DFT results

DFT-r2SCAN predicts that ZnSiAs2 in P4/mmm has a computed band gap of 0.0 eV. Experimentally, ZnSiAs2 (I-42d) has a band gap of 1.74 eV. AM05 gives Nb2TaZrN4 in P-6m2 (+3% uniaxial strain parallel to [0001]) a computed band gap of 0.0 eV. HSE06@PBE predicts that ordered AlAs0.5Sb0.5 in P3m1 (-1% equibiaxial strain in (0001)) has a computed band gap of 1.1 eV. PBE0@PBE gives Mo4SSe7 in Cm (at 1 GPa) a computed band gap of 1.7 eV. revPBE predicts that ReTiSnTe6 in Cm has a computed band gap of 0.0 eV. DFT-PBEsol gives Ni3Si5Sb in P3m1 (lattice parameters set to Ni3Si5As values) a computed band gap of 0.0 eV. DFT-HSE06 gives SnTiS4 in P3m1 (pressure: 0.5 GPa) a computed band gap of 1.1 eV. DFT-PBE predicts that Al2S3 in R-3 (lattice parameters set to Cr2S3 values) has a computed band gap of 2.2 eV. Experiment gives unstrained Al2S3 (P61) a band gap of 4.1 eV. DFT-PBE predicts that AlSr2SbO6 in Fm-3m (+0.75% uniaxial strain parallel to [110]) has a computed band gap of 1.8 eV. LDA+U predicts that β-Cu2P2O7 (lattice parameters set to Mn2P2O7 values) (remark: doubtful: the gap is so narrow that the bands may be crossed or inverted) has a computed band gap of 0.1 eV. DFT-PBE predicts that AgCsF3 perovskite in I4/mcm (+4.5% equibiaxial strain in (001)) has a computed band gap of 0.0 eV. DFT-PBEsol predicts that In2BAlN4 in I-4 has a computed band gap of 1.4 eV. DFT-HSE06 predicts that zinc-blende CdS in F-43m has a computed band gap of 2.2 eV. Measurements on it find a band gap of 2.42 eV (sphalerite, 298 K). DFT-PBEsol predicts that Li2SbNbO6 in R-3 has a computed band gap of 2.7 eV. HSE06@PBE predicts that GeSi2O6 in C2 has a computed band gap of 6.3 eV. DFT-HSE06 predicts that B1 PbSe (-1.6% equibiaxial strain in (001)) has a computed band gap of 0.8 eV. In the lab, unstrained PbSe (Fm-3m) shows a band gap of 0.26 eV (295 K, optical absorption edge). DFT-PBE predicts that CuH2AsO4 in Pna21 (-0.5% uniaxial strain parallel to [010]) has a computed band gap of 0.2 eV. HSE06@PBE predicts that ordered Hf0.75Zr0.25O2 in P-42m (-0.75% equibiaxial strain in (001)) has a computed band gap of 6.5 eV. DFT-HSE06 predicts that HgBa2H6 in I4/mmm has a computed band gap of 1.0 eV. DFT (LDA) predicts that a sheet of Sb2Se2Te (+3% biaxial strain in its plane) has a computed band gap of 0.5 eV. AM05 predicts that Hg4ZnS2Se3 in Imm2 has a computed band gap of 0.0 eV. HSEsol predicts that beta-Si3N4 in P63/m has a computed band gap of 5.7 eV. As measured, Si3N4 (amorphous) has a band gap of 5.0 eV (approximate value). DFT-r2SCAN predicts that PbSi5Ge6 in P3m1 (+3% uniaxial strain along [0001], other dimensions held) has a computed band gap of 0.0 eV. r2SCAN+rVV10 gives Co2MoHfSi2 in Pmn21 a computed band gap of 0.0 eV. WC predicts that Cd3AgPt3Co in P4mm (lattice parameters set to CoAu3AgCd3 values) has a computed band gap of 0.0 eV. DFT-HSE06 predicts that ZrSiC2 in P63mc has a computed band gap of 1.3 eV. PBE0@PBE gives ordered Ge0.5Si0.5O2 in Cc (-1.6% equibiaxial strain in (001)) a computed band gap of 6.9 eV. DFT-PBE gives AlGa2N3 in C2/c a computed band gap of 1.5 eV. In experiments on AlGa2N3 (alloy, P63mc), the band gap is 4.09 eV (film, photoluminescence peak). DFT-PBEsol predicts that InGeSbTe4 in I-4m2 has a computed band gap of 0.0 eV. revPBE gives SnAgNi2 in Fm-3m a computed band gap of 0.0 eV. GFN1-xTB (tight binding) gives ordered Ge0.5Si2.5N4 in Pm (-1.5% uniaxial strain parallel to [010]) a computed band gap of 3.9 eV. WC gives TaNbSe5 in I4mm (at 6 GPa) a computed band gap of 0.0 eV.